First-principles data

Li₂MgNiF₇ (space group Imma, no. 74) was studied in PBE+U, where its a equals 7.181 Å, its cell parameter along the b axis equals 10.17 Å and its cell parameter along the c axis equals 6.953 Å.
Within PBEsol, MnCoPdNi (space group Pmm2, no. 25) (under biaxial strain of +4.5% in the (001) plane) is found to have an a of 2.754 Å, a cell parameter along the b axis of 3.717 Å, a cell parameter along the c axis of 5.066 Å, a ρ_calc of 8.932 g/cm³, a mean NN distance of 2.439 Å and a shortest Mn–X distance (X in the first shell) of 2.402 Å.
Experimentally, unstrained GdCo2Si2 (tetragonal ThCr2Si2 type, I4/mmm) has a = 3.911, c = 9.803 Å (powder X-ray diffraction). GdCo₂Si₂ (space group I4/mmm, no. 139) (-2.4% axial strain in the [001] direction) was studied in PBE, where its a equals 3.923 Å, its cell parameter along the c axis equals 9.574 Å, its ρ_calc equals 7.465 g/cm³, its mean NN distance equals 2.429 Å, its shortest Gd–X distance (X in the first shell) equals 3.038 Å and its longest Gd bond length in the first coordination shell equals 3.095 Å.
Within PBEsol, SnSiO₄ (space group P2, no. 3) is found to have an a of 5.738 Å, a cell parameter along the b axis of 5.265 Å, a cell parameter along the c axis of 8.393 Å, a ρ_calc of 4.182 g/cm³, a mean NN distance of 1.720 Å and a conventional-cell β of 98.03 deg.
Zr₃Nb₂O₁₀ (space group C2/m, no. 12) (-1.6% axial strain in the [100] direction) was studied in PBEsol, where its a equals 11.59 Å, its cell parameter along the b axis equals 3.583 Å, its cell parameter along the c axis equals 8.697 Å, its ρ_calc equals 6.530 g/cm³, its mean NN distance equals 2.143 Å and its shortest O–X distance (X in the first shell) equals 2.117 Å.
MgZn₂O₃ (space group Cmc2₁, no. 36) (under biaxial strain of -1.5% in the (001) plane) was studied in PBE, where its a equals 3.248 Å, its cell parameter along the b axis equals 16.78 Å, its cell parameter along the c axis equals 5.339 Å, its ρ_calc equals 4.635 g/cm³, its mean NN distance equals 1.981 Å and its shortest Mg–X distance (X in the first shell) equals 1.973 Å.
InCu₃O₂ (space group R-3m, no. 166) (under biaxial strain of -0.8% in the (0001) plane) was studied in PBEsol, where its a equals 5.695 Å, its cell parameter along the c axis equals 9.821 Å, its ρ_calc equals 6.095 g/cm³, its mean NN distance equals 1.941 Å, its shortest In–X distance (X in the first shell) equals 2.449 Å and its longest In bond length in the first coordination shell equals 2.449 Å.
Measurements on unstrained V3Si (Pm-3n) find a density of 5.74 g/cm³ (specific gravity). Measurements on unstrained V3Si (cubic, Pm-3n) find a = 4.725 Å. Within r2SCAN, A15 trivanadium silicide (under biaxial strain of -0.5% in the (111) plane) is found to have an a of 4.671 Å, a ρ_calc of 5.896 g/cm³, a mean NN distance of 2.404 Å, a shortest Si–X distance (X in the first shell) of 2.611 Å, a longest Si bond length in the first coordination shell of 2.611 Å and an ε_⊥ (normal to the (111) plane) of 0.566 %.
Within PBE, PbHgO2 (space group Pmma) is found to have an a of 4.879 Å, a cell parameter along the b axis of 5.021 Å, a ρ_calc of 10.74 g/cm³ and a mean NN distance of 2.364 Å.
Nb₄Pd₃P₈ (space group P-4m2, no. 115) (at 12 GPa) was studied in PBE, where its a equals 3.522 Å, its cell parameter along the c axis equals 17.45 Å, its ρ_calc equals 7.202 g/cm³, its mean NN distance equals 2.467 Å, its shortest P–X distance (X in the first shell) equals 2.337 Å and its longest P bond length in the first coordination shell equals 2.644 Å.
Within PBEsol, CdZnTe₂ (space group P3m1, no. 156) (-0.75% axial strain in the [11-20] direction) is found to have an a of 4.412 Å, a cell parameter along the c axis of 7.313 Å, a ρ_calc of 5.864 g/cm³, a mean NN distance of 2.670 Å, a shortest Te–X distance (X in the first shell) of 2.627 Å and a longest Te bond length in the first coordination shell of 2.789 Å.
Experimentally, Co4Ti4Si7 (I4/mmm) has a = 12.513, c = 4.934 Å (V phase, tetragonal, Ti4Ni4Si7 type). Within PBE, Co₄Ti₄Si₇ (space group I4/mmm, no. 139) is found to have an a of 12.51 Å and a cell parameter along the c axis of 4.924 Å.
Within PBEsol, Sn₂Si₃Ge₅ (space group I-4m2, no. 119) (under biaxial strain of -2.4% in the (001) plane) is found to have an a of 3.973 Å, a cell parameter along the c axis of 29.41 Å, a ρ_calc of 4.900 g/cm³, a mean NN distance of 2.437 Å, a shortest Si–X distance (X in the first shell) of 2.400 Å and a longest Si bond length in the first coordination shell of 2.413 Å.
Within r2SCAN+D3(BJ), TaWS₂Se₂ (space group P-6m2, no. 187) (under biaxial strain of -1.5% in the (0001) plane) is found to have an a of 3.262 Å, a cell parameter along the c axis of 12.68 Å, a ρ_calc of 8.344 g/cm³, a mean NN distance of 2.488 Å, a shortest W–X distance (X in the first shell) of 2.523 Å and a longest W bond length in the first coordination shell of 2.523 Å.
Within LDA, NaLiTaVO₆ (space group R3, no. 146) is found to have an a of 5.153 Å, a cell parameter along the c axis of 13.36 Å, a ρ_calc of 5.803 g/cm³, a mean NN distance of 1.879 Å, a shortest V–X distance (X in the first shell) of 1.741 Å and a longest V bond length in the first coordination shell of 1.741 Å.
Experimentally, Co3In2S2 (R-3m) has a = 5.313, c = 13.652 Å (298 K, neutron powder diffraction). Within PBEsol, shandite-type Co₃In₂S₂ is found to have an a of 5.240 Å, a cell parameter along the c axis of 13.38 Å, a ρ_calc of 7.370 g/cm³, a mean NN distance of 2.284 Å, a shortest In–X distance (X in the first shell) of 2.620 Å and a longest In bond length in the first coordination shell of 2.694 Å.
Within PBE, Cs₂LaYZn₂Te₆ (space group C2/m, no. 12) (-1% axial strain in the [001] direction) is found to have an a of 17.34 Å, a cell parameter along the b axis of 4.522 Å, a cell parameter along the c axis of 11.87 Å, a ρ_calc of 4.958 g/cm³, a mean NN distance of 2.973 Å and a shortest Zn–X distance (X in the first shell) of 2.655 Å.
Within r2SCAN, PtAgCuAl (space group Pmmm, no. 47) is found to have an a of 3.566 Å, a cell parameter along the b axis of 3.887 Å, a cell parameter along the c axis of 4.156 Å, a ρ_calc of 11.34 g/cm³, a mean NN distance of 2.637 Å and a shortest Cu–X distance (X in the first shell) of 2.637 Å.
Within r2SCAN+D3(BJ), TaMo₃S₈ (space group Imm2, no. 44) (under biaxial strain of -1.5% in the (010) plane) is found to have an a of 3.165 Å, a cell parameter along the b axis of 24.51 Å, a cell parameter along the c axis of 5.486 Å, a ρ_calc of 5.658 g/cm³, a mean NN distance of 2.401 Å and a shortest Ta–X distance (X in the first shell) of 2.421 Å.
Within PBE+D3(BJ), Sn₄GeS₅Se₅ (space group P3m1, no. 156) (under biaxial strain of -1.5% in the (0001) plane) is found to have an a of 3.649 Å, a cell parameter along the c axis of 29.79 Å, a ρ_calc of 5.329 g/cm³, a mean NN distance of 2.600 Å, a shortest S–X distance (X in the first shell) of 2.498 Å and a longest S bond length in the first coordination shell of 2.582 Å.
SnSi5Ge6 (space group C2) (-2% biaxial strain in the (010) plane) was studied in PBEsol, where its a equals 12.33 Å, its cell parameter along the b axis equals 5.712 Å, its cell parameter along the c axis equals 7.812 Å, its ρ_calc equals 4.423 g/cm³, its mean NN distance equals 2.393 Å and its shortest Si–X distance (X in the first shell) equals 2.372 Å.
Within rev-vdW-DF2, Ge4S2SeTe (space group Pm) (+2% uniaxial strain along [100]) is found to have an a of 4.541 Å, a cell parameter along the b axis of 3.839 Å, a cell parameter along the c axis of 10.95 Å, a ρ_calc of 4.880 g/cm³, a mean NN distance of 2.503 Å and a shortest Se–X distance (X in the first shell) of 2.595 Å.
Within PBE, Pr₂Mn₂RuIn₉ (space group Cmcm, no. 63) is found to have an a of 14.48 Å, a cell parameter along the b axis of 8.289 Å and a cell parameter along the c axis of 10.64 Å.
La₃Si₂N₃O₄ (space group Immm, no. 71) (under biaxial strain of +0.75% in the (001) plane) was studied in PBE, where its a equals 3.669 Å, its cell parameter along the b axis equals 3.755 Å, its cell parameter along the c axis equals 21.20 Å, its ρ_calc equals 6.584 g/cm³, its mean NN distance equals 2.107 Å and its shortest Si–X distance (X in the first shell) equals 1.772 Å.